Calculated properties

Ag₂Sb₂SeS₅ (Cm) was studied in mBEEF, where its average volume per atom equals 23 Å³/atom.
MgGeAsP (I2₁2₁2₁) was studied in PBEsol+D3(BJ), where its average volume per atom equals 23 Å³/atom.
Within DFT (PBEsol), VTaP₂ (Imm2) is found to have an average volume per atom of 14 Å³/atom.
Ti₃InAl₂ (P4/mmm) was studied in DFT (r2SCAN), where its average volume per atom equals 17 Å³/atom.
Within DFT (PBEsol), RbNa₂BN₂ (I4/mmm) is found to have an average volume per atom of 16 Å³/atom.
In the lab, SiC (R3m) shows a volume of 10.35 Å³/atom (diffraction). SiC (Amm2) was studied in GFN1-xTB (tight binding), where its average volume per atom equals 11 Å³/atom.
BaSr₄N₂S₂ (C2/m) was studied in DFT (PBEsol), where its average volume per atom equals 25 Å³/atom.
Within DFT (PBEsol), LaZnAl (Imm2) is found to have an average volume per atom of 22 Å³/atom.
Within PET-MAD-S 1.6 (machine-learned potential), Si₂CN₄ (Aea2) (-2.4% [100] uniaxial strain) is found to have an average volume per atom of 13 Å³/atom.
Within PET-OMat-S (machine-learned potential), CuAu₂In₄ (R-3m) is found to have an average volume per atom of 23 Å³/atom.
In experiments on CdO (Fm-3m), the volume is 12.94 Å³/atom (diffraction). Within rev-vdW-DF2, cadmium oxide (Fm-3m) is found to have an average volume per atom of 13 Å³/atom.
Within PET-MAD-S 1.6 (machine-learned potential), SrNiSeO₆ (P312) is found to have an average volume per atom of 12 Å³/atom.
Within DFT (r2SCAN), wurtzite aluminum phosphide is found to have an average volume per atom of 20 Å³/atom.
Li2HfZn3 (P4/mmm) was studied in DFT (LDA), where its average volume per atom equals 14 Å³/atom.
LiAgGa2Te4 (I-4) (+1.2% uniaxial strain along [110]) was studied in vdW-DF3-opt1, where its average volume per atom equals 30 Å³/atom.
Within DFT (PBEsol), LaYO₂ (R-3m) (P = 1.5 GPa) is found to have an average volume per atom of 20 Å³/atom.
NaCa₂PO (P4/mmm) was studied in DFT (PBEsol), where its average volume per atom equals 18 Å³/atom.
Within MACE-MPA-0 (machine-learned potential), LiAgS (Cmme) is found to have an average volume per atom of 20 Å³/atom.
Experimentally, BiTaO4 (Pnna) has a volume of 13.72 Å³/atom (diffraction). bismuth tantalate (P2/c) was studied in optPBE-vdW, where its average volume per atom equals 14 Å³/atom.
NaYSe₂ (P-3m1) was studied in mBEEF, where its average volume per atom equals 26 Å³/atom.
HgZn5S4Te2 (R3) was studied in DFT (LDA), where its average volume per atom equals 22 Å³/atom.
Within DFT (PBEsol), AlNb₂C₂ (Immm) is found to have an average volume per atom of 12 Å³/atom.
Within r2SCAN-L, TlInCd2F4Cl2 (I4mm) is found to have an average volume per atom of 21 Å³/atom.
Hg₄SSe₃ (Pm) was studied in PET-MAD-S 1.6 (machine-learned potential), where its average volume per atom equals 29 Å³/atom.